| crystal | space group | case | theory | remark | result | experimental value |
|---|---|---|---|---|---|---|
| WO3 | Cmcm | +1.5% shear deformation between [001] and [100] | DFT (r2SCAN) | without LO-TO splitting | ω_max(Γ) 1009 cm^-1 | - |
| CuAu-ordered Ga2PAs | P-4m2 | - | mBJ | - | computed bandgap energy 2.0 eV | Ga2PAs (alloy, F-43m): band gap 2.0 eV (300 K) |
| ZnMn2O4 | I41/amd | -2.4% axial strain in the [001] direction | DFT (PBEsol) | not the ground state | unit-cell edge length a 5.734 angstrom; cell parameter along the c axis 9.069 angstrom; volumetric mass density 5.330 g/cm³; ⟨dNN⟩ 1.931 angstrom; minimum first-shell distance around O 1.925 angstrom; largest O–ligand distance in the first coordination shell 1.966 angstrom | unstrained ZnMn2O4 (hetaerolite, tetragonal, I41/amd): density 5.18 g/cm³ (specific gravity of mineral); unstrained ZnMn2O4 (tetragonally distorted spinel, I41/amd): a = 8.087 Å |
| Mg3ZrSn2O9 | P-3m1 | - | DFT (r2SCAN) | - | ΔHf -2.1 eV atom⁻¹ | - |